Calculated properties

| Compound | Space group | Case | Method | Remark | Result | measured |
|---|---|---|---|---|---|---|
| CaNi$_{2}$P$_{2}$ | I4/mmm | - | r2SCAN+rVV10 | - | theoretical band gap E$_{g}$ 0.0 eV | - |
| YSc$_{2}$AlN$_{4}$ | R-3m | (10-10) plane strained biaxially by -0.8% | hybrid DFT (HSE06) | - | ε$_{zz}$ (z normal to the (10-10) plane) 0.523 % | - |
| CN | Pnnm | - | r2SCAN+D3(BJ) | without LO-TO splitting | top zone-centre optical mode 1358 cm⁻¹ | CN (Pbca): highest zone-centre phonon = 2340 cm⁻¹ (20 K, Raman spectroscopy) |
| TaNb$_{3}$PN$_{3}$ | Cm | - | DFT (LDA) | doubtful: it includes the strain energy of another functional's geometry | mixing energy relative to TaNb$_{3}$P$_{4}$ and TaNb$_{3}$N$_{4}$ in the Cm structure 185.4 meV per atom | - |
| Cs3La3Te2S4 | P1 | - | MACE-MPA-0 (machine-learned potential) | - | compression modulus 27 GPa | - |
| PbWO$_{3}$ | Pm-3m | - | hybrid DFT (HSE06) | - | density of states within about 0.4 eV of the Fermi energy 0.337 states/eV per atom; Γ-point frequency of the computational cell's topmost phonon branch 662.6 cm⁻¹ | - |
| Li$_{3}$PSe$_{4}$ | Pmn2$_{1}$ | under an applied pressure of 1.5 GPa | DFT (r2SCAN) | - | theoretical band gap E$_{g}$ 2.3 eV | - |
| Pt$_{3}$Te$_{2}$ | R32 | - | LDA (VWN) | - | density of states within about 0.2 eV of the Fermi energy 0.323 states/eV per atom | - |
| La2TeSeHF | Imm2 | - | DFT (PBEsol) | - | volume 21 Å^3/atom | - |
| Zn$_{2}$CdHgS$_{3}$Se | Pm | (001) plane strained biaxially by -1.2% | PET-OMAD-S (machine-learned potential) | without LO-TO splitting | top zone-centre optical mode 319 cm⁻¹ | - |
| SrAl$_{2}$Te$_{4}$ | P4/nbm | (110) plane strained biaxially by -3% | DFT (r2SCAN) | - | total energy per atom referenced to zero strain 13.37 meV per atom; direction-averaged in-plane stress σ$_{ip}$ (positive for tension) -2.214 GPa | - |
| K2MgGeSe4 | I-42m | +3.6% biaxial strain in the (110) plane | DFT (r2SCAN) | - | total energy per atom referenced to zero strain 11.90 meV per atom; direction-averaged in-plane stress σ$_{ip}$ (positive for tension) 1.852 GPa | - |